With PBE, we obtain for NbTi2VSi4 in Pmmm a volumetric mass density of 5.013 g/cc, an average nearest-neighbor distance of 2.551 angstrom, a cell parameter a of 3.523 angstrom, a b of 4.415 angstrom, a cell length c of 7.496 angstrom and a mean distance d_avg of the 12 nearest atoms from the Nb site of 2.791 angstrom.
Calculations on IrCu3 in R-3m with SevenNet-0 (machine-learned potential) yield a lowest zone-centre optic mode frequency (negative when imaginary) of 57.30 cm⁻¹.
Calculations on Al3Ti2 in R-3m with SevenNet-l3i5 (machine-learned potential) (remark: without LO-TO splitting) yield an ω_max(Γ) of 346 cm⁻¹.
With PBE, we obtain for tetragonal lead(II) titanate (+0.5% equibiaxial strain in (001)) (remark: doubtful: it relaxed to a cell whose proportions differ from the given one's by over 8%) a calculated Eg of 1.92 eV.
Calculations on GaAlNP in Pm (strained +4.5% in shear between [010] and [100]) with PBE yield a near-Fermi-level density of states (DOS, window half-width ≈ 0.2 eV) of 0.072 states/eV per atom, an energy difference ΔE with respect to the unstrained lattice of 5.125 meV atom⁻¹ and a τ_shear of 2.306 GPa.
With PBEsol, we obtain for Al2AsSb in R3m (+1% uniaxial strain along [11-20]) a calculated minimum direct band gap of 0.344 eV.
Calculations on GaAl3O6 in R3 with PBE0 yield a calculated Eg of 7.45 eV. In experiments on GaAl3O6 (alloy, R-3c), the band gap is 7.88 eV (film, XPS energy-loss onset).
With PBE, we obtain for ordered Ge2.5Si0.5N4 in Pm ([010] axis strained uniaxially by +1.5%) a maximum distance from Si to its first-shell neighbors of 1.808 angstrom and an average lateral strain of -0.290 %.
Calculations on CoNiGeSi in Pmm2 (-2.25% uniaxial strain along [100]) with PBEsol yield a maximum distance from Ge to its first-shell neighbors of 2.864 angstrom and an average lateral strain of 0.860 %.
Calculations on ordered TaW0.5Mo0.5S4 in Pmm2 (-3% equibiaxial strain in (010)) with PBE+D3(BJ) yield a mean atomic volume of 17.1 Å³/atom.
Calculations on ordered In0.5GaAl0.5O3 in R3 (+2% equibiaxial strain in (0001)) with PBE yield a mean atomic volume of 10.7 Å³/atom.
With PBEsol, we obtain for Ge2Bi2Te5 in Cm (+1% equibiaxial strain in (010)) a mean atomic volume of 31.9 Å³/atom.
Calculations on KSrNbPO6 in F-43m with MACE-MPA-0 (machine-learned potential) yield a mean atomic volume of 11.4 Å³/atom.
With PBEsol, we obtain for LiMn4O8 in R-3m a mean atomic volume of 10.6 Å³/atom. Experiment gives LiMn4O8 (P213) a volume of 10.42 Å³/atom (293 K, diffraction).
With LAK, we obtain for RuVO4 in P21/c a near-Fermi-level density of states (DOS, window half-width ≈ 0.4 eV) of 0.737 states/eV per atom.
Calculations on CrFeB in Fmmm with PBE yield a formation energy per atom of -0.32 eV atom⁻¹.